First-principles data

crystal	space group	system	theory	remark	result	expt.
ZrGeO4	Cmmm	(010) surface, 6.7 Å film	GGA-PBE	-	ionisation energy 7.60 eV	-
B3 aluminum antimonide	-	(110) surface plane, thickness t = 10.9 Å	RPBE	-	E_vac − E_CBM 4.24 eV	electron affinity = 3.65 eV (single crystal, (110) face, photoelectric threshold minus gap)
Na5Li3HfO6	R3	-	GGA-PBEsol	doubtful: the cell and its end members may not have kept one structure	Li8HfO6–Na8HfO6 mixing energy (R-3 endmembers as reference) 7.897 meV atom⁻¹	-
lead selenide	Cmcm	2D sheet, 3L	HSE06@PBE	-	ionisation energy 4.78 eV	-
rutile iridium oxide	-	(001) surface plane, thickness t = 7.9 Å	GGA-PBEsol	-	surface energy 2.83 J m-2	-
NiCo2Ge2	P3m1	-	PW91	-	N(E) within ~0.2 eV of E_F 0.833 states/eV per atom	-
infinite-layer CaCuO2	-	strontium atom occupying a calcium lattice site, sublattice concentration 1/8	MACE-MPA-0 (machine-learned potential)	-	substitution energy E_sub 0.35 eV	-
BiSbSe3	R3m	2D sheet, 3L	HSE	-	computed E_g^dir 0.557 eV	-
SnCuO2	P4mm	2D sheet, 1-layer slab	PBE+D3(BJ)	doubtful	N(E) within ~0.2 eV of E_F 0.255 states/eV per atom	-
Th2S3-type titanium(III) oxide	-	(100) surface plane, thickness t = 7.9 Å	LAK	doubtful: it includes the strain energy of another functional's geometry	surface energy 1.92 J m-2	-
Ni2InSb	Pmn21	(100) surface plane, thickness t = 3.8 Å	GGA-PBE	-	average nearest-neighbor distance 2.440 angstrom; extent of the slab's atomic coordinates along the surface normal 3.296 angstrom; min. internuclear distance 2.360 angstrom	-
TiSn2SiO8	P3m1	-	MACE-MPA-0 (machine-learned potential)	-	formation enthalpy -2.21 eV per atom	-
CdB4Sn	Pmmm	arsenic atom occupying a tin lattice site, 12.5% As substitution	r²SCAN	-	lattice parameter a 3.100 angstrom; cell parameter along the b axis 4.219 angstrom; length of lattice vector c 5.416 angstrom; average bond length at the dopant site (12 nearest neighbors) 2.736 angstrom; relative change in volume per atom 1.080 %	-
B1 zirconium nitride	-	(001) surface plane, thickness t = 13.8 Å	GGA-PBE	-	average nearest-neighbor distance 2.244 angstrom; extent of the slab's atomic coordinates along the surface normal 11.61 angstrom; min. internuclear distance 2.145 angstrom	-
corundum V2O3	R-3c	(0001) surface, 7.1 Å film	GGA-PBEsol	doubtful	average nearest-neighbor distance 1.851 angstrom; extent of the slab's atomic coordinates along the surface normal 5.774 angstrom; min. internuclear distance 1.741 angstrom	-
Ge5Si9	R3m	tin atom occupying a germanium lattice site (site 4 of 5), sublattice concentration 1/15	HSE06@PBE	-	computed electronic gap between occupied and empty levels 0.771 eV	-
Ti3Te4	C2/m	(001) surface, 12.4 Å film	GGA-PBE	-	surface energy 0.83 J m-2	-
Hf2TiC3	P-3m1	(10-10) surface plane, thickness t = 8.3 Å	r²SCAN	-	average nearest-neighbor distance 2.125 angstrom; extent of the slab's atomic coordinates along the surface normal 7.072 angstrom; min. internuclear distance 2.028 angstrom	-
CdZn2S3	I-4m2	-	DFT-LDA	-	computed E_g^dir 1.770 eV	-
GaAlN2	P3m1	neutral gallium vacancy, 36-site supercell, all Δμ = 0 relative to the elemental phases	PBE+D3(BJ)	doubtful: it includes the strain energy of another functional's geometry	defect formation energy 7.63 eV	-
Ga3Al5Sb2As6	Cm	-	HSE	doubtful: it includes the strain energy of another functional's geometry	Ga3Al5Sb8–Ga3Al5As8 mixing energy (Cm endmembers as reference) 18.28 meV atom⁻¹	-
marshite (copper(I) iodide)	-	neutral iodine vacancy, 32-atom cell, I-rich growth conditions	PET-OMat-S+D3(BJ) (machine-learned potential)	-	defect formation energy 3.00 eV	-
InGaSe2	-	lead atom occupying an indium lattice site in a sheet, sublattice concentration 1/9	SevenNet-0 (machine-learned potential)	-	substitution energy E_sub 0.57 eV	-
cubic ruthenium diselenide	-	-	HSE06@PBE	-	computed E_g^dir 1.109 eV	-
Mo3ReS8	Cm	2D sheet, 2L	PBE+D3(BJ)	-	average nearest-neighbor distance 2.393 angstrom; z_max − z_min of the atomic positions 9.256 angstrom; avg. interlayer spacing 6.024 angstrom	-
orthorhombic germanium selenide	-	2D sheet, 1-layer slab	GGA-PBE	-	ionisation energy 4.52 eV	GeSe (orthorhombic (GeS-type, Pnma)): ionisation energy = 5.47 eV (photoemission)
Ga6Se5S	-	2D sheet	HSE06@PBE	-	computed max. energy gap near E_F 2.857 eV; computed electronic gap between occupied and empty levels 2.857 eV	-
MgHfB4	Pmmm	titanium atom occupying a hafnium lattice site, 25% Ti substitution	r²SCAN	-	N(E) within ~0.4 eV of E_F 0.216 states/eV per atom	-
BaAlSiH	P3m1	(11-20) surface plane, thickness t = 4.3 Å	GGA-PBEsol	-	computed VBM–CBM gap 0.55 eV	-
LaYGeI2	R3m	2D sheet, 2L	r²SCAN+rVV10	doubtful	ionisation energy 4.58 eV	-
MnFeSSe	Pmm2	2D sheet, 1-layer slab	vdW-DF-cx	doubtful	E_vac − E_F 4.37 eV	-
Cu3AgO2	R-3m	-	r²SCAN	-	shear sound speed (polycrystalline) 1.203 km/s; Θ_D (elastic) 168.9 K	-